Calculated properties

Formula  Symmetry  Case  Method  Remark  Result  lab value
monoclinic Y5Nb2O12  C2/m  -  PBEsol+DMFT  -  maximum long-time d-shell magnetic moment in the paramagnetic phase 0.095 Bohr magnetons; max. d-shell μ_inst 1.413 Bohr magnetons; mass enhancement factor 1.178  -
tetragonal CrRuIr2  P4/mmm  at the lattice parameters of NbRuIr2  HSE  doubtful  electronic DOS in a window of about ±0.2 eV centered on the Fermi energy 0.529 states/eV per atom; spin polarization near EF 19.86 %; maximum site-projected spin moment 3.289 Bohr magnetons  -
Pd2NiSn4  R-3m  +3% uniaxial strain along [1-100]  r²SCAN  doubtful: the k-mesh, or the interpolation on it, may be too coarse  c-axis length 27.50 Å; min. Pd–1NN distance 2.591 Å; longest Pd–neighbour distance in the first coordination sphere 2.907 Å  -
InNbPt2  P4/mmm  -  PET-OMAD-S (machine-learned potential)  -  cell volume per atom 16.7 A^3/atom  -
orthorhombic AlMo5  Cmmm  under biaxial strain of +1.5% in the (010) plane  PET-OMat-S (machine-learned potential)  -  energy relative to the unstrained structure 6.769 meV per atom; mean in-plane stress σ∥ (positive = tensile) 4.594 GPa  -
orthorhombic Cd2YPt  Cmcm  -  r²SCAN  -  ρ 9.722 g cm⁻³; average nearest-neighbor distance ⟨dNN⟩ 2.844 Å; lattice parameter a 4.141 Å; b-axis lattice constant 9.854 Å; c-axis length 8.521 Å; ⟨dNN⟩ (Y site, 13-fold coordination) 3.259 Å  -
orthorhombic La4Au3Li  Pmm2  -  HSE  -  electronic DOS in a window of about ±0.2 eV centered on the Fermi energy 0.710 states/eV per atom  -
triclinic C3F6  P-1  at 4 gigapascals  r2SCAN+D3(BJ)  -  cell volume per atom 10.3 A^3/atom  -
trigonal InGa3Al4N8  P3m1  ε = +2.25% along [0001], all other strain components zero  HSE  -  theoretical min. direct gap 2.395 eV; hole conductivity effective mass (directional harmonic mean) 0.781 m_e; energy relative to the unstrained structure 6.876 meV per atom; uniaxial normal stress (compression negative) 8.663 GPa  -
orthorhombic Au4InSn2Sb  Pmm2  -  r²SCAN  -  electronic DOS in a window of about ±0.2 eV centered on the Fermi energy 0.390 states/eV per atom  -
orthorhombic MgSb2  Cmce  -  TM  -  cell volume per atom 27.4 A^3/atom  -
rhombohedral Ta2W3Mo2  R-3m  -  PET-MAD-S 1.6 (machine-learned potential)  without LO-TO splitting  maximum zone-center phonon frequency (no LO-TO splitting) 217 cm-1  -
hexagonal Sc5Al3C  P63/mcm  -  GGA-PBEsol  -  cell volume per atom 19.1 A^3/atom  -
monoclinic AgS2O5  C2/c  -  rev-vdW-DF2  -  cell volume per atom 15.6 A^3/atom  -
MnSi  Pm-3m  -  LDA  -  bulk elastic modulus 252 GPa  MnSi (P213): bulk modulus = 167 GPa (X-ray diffraction in a diamond anvil cell)
tetragonal Ni4PtAl5  P4/mmm  -  PET-OMat-S (machine-learned potential)  -  elastic tensor component C44 105.7 GPa; isotropic Poisson ratio (VRH) 0.332; isotropic aggregate VP 5.733 km/s; polycrystalline shear wave velocity 2.873 km/s; θD from the mean sound velocity 412.7 K  -
Zr2I4BrCl  Pm  -  rev-vdW-DF2  -  electronic DOS in a window of about ±0.2 eV centered on the Fermi energy 0.524 states/eV per atom  -
Zn2GaAl  C2/m  -  r2SCAN-L  doubtful: the k-mesh, or the interpolation on it, may be too coarse  electronic DOS in a window of about ±0.2 eV centered on the Fermi energy 0.280 states/eV per atom; mean carrier speed at the Fermi energy 13.99 10⁵ m/s  -
V2CoIrSi2  P-4m2  +2% uniaxial strain along [110]  PET-MAD-S 1.6 (machine-learned potential)  -  energy relative to the unstrained structure 3.847 meV per atom; uniaxial normal stress (compression negative) 4.178 GPa  -
monoclinic Mn2GeBr6  C2/m  -  r2SCAN+rVV10  -  formation enthalpy -1.21 eV atom⁻¹  -
monoclinic Co3Ag3Cu  Cm  -  MACE-MPA-0 (machine-learned potential)  -  formation enthalpy 0.31 eV atom⁻¹  -
A15 V3Co  -  uniaxially strained by -1% along [001]  r2SCAN+rVV10  -  cell volume per atom 12.1 A^3/atom  -
trigonal RbAlSe2O8  P-3m1  at 8 gigapascals  r²SCAN  -  lattice parameter a 5.174 Å; c-axis length 6.926 Å; ρ 4.120 g cm⁻³; average nearest-neighbor distance ⟨dNN⟩ 1.735 Å; min. O–1NN distance 1.614 Å; longest O–neighbour distance in the first coordination sphere 1.627 Å  -
tetragonal RhNi4  I4/mmm  -  SevenNet-l3i5 (machine-learned potential)  without LO-TO splitting  maximum zone-center phonon frequency (no LO-TO splitting) 268 cm-1  -
tetragonal TiWRu3Co3  P-4m2  under biaxial strain of +1% in the (100) plane  r²SCAN  -  electronic DOS in a window of about ±0.2 eV centered on the Fermi energy 1.038 states/eV per atom; energy relative to the unstrained structure 2.374 meV per atom; mean in-plane stress σ∥ (positive = tensile) 3.017 GPa  -
monoclinic Fe3Pt  P2/m  -  r²SCAN  -  magnetic moment per atom 2.26 Bohr magnetons per atom  Fe0.75Pt0.25 (Pm-3m): saturation moment per atom = 2.15 μB
monoclinic SnPt2Se6  C2/m  -  r2SCAN+D3(BJ)  -  formation enthalpy -0.46 eV atom⁻¹  -
hexagonal CaAgBi  P-6m2  -  r²SCAN  -  ρ 7.182 g cm⁻³; average nearest-neighbor distance ⟨dNN⟩ 2.984 Å; lattice parameter a 4.812 Å; c-axis length 12.35 Å; ⟨dNN⟩ (Bi site, 3-fold coordination) 2.805 Å  -
trigonal MgMoF6  P-31c  under biaxial strain of -1.6% in the (0001) plane  HSE12s  -  theoretical E_gap 2.78 eV  -
zinc-blende Sn0.5Ge0.5  -  -  rSCAN  -  theoretical E_gap 0.00 eV  -
triclinic C48H20Cl4  P-1  at 2 gigapascals  rVV10  -  longest H–neighbour distance in the first coordination sphere 1.090 Å; relative volume change -9.702 %  -
tetragonal bismuth oxyselenide  I4/mmm  ε = +1.5% along [100], all other strain components zero  HSE  -  me* 0.18 m_e  unstrained Bi2O2Se (tetragonal anti-ThCr2Si2 type, I4/mmm): electron mass = 0.17 m_e (single crystal, in the basal plane, Shubnikov-de Haas)